crystal & system & theory & remark & highest Γ-point phonon frequency [1/cm] & measured \\
\hline
α-Zr & -0.5% uniaxial deformation along [0001] & EAM (force field) & without LO-TO splitting & 181 & - \\
epsilon-FeSi & -1.6% uniaxial deformation along [111] & SevenNet-0 (machine-learned potential) & without LO-TO splitting & 411 & unstrained FeSi (cubic B20, P213): highest zone-centre phonon = 454 cm⁻¹ (single crystal, 4 K, far-infrared reflectivity) \\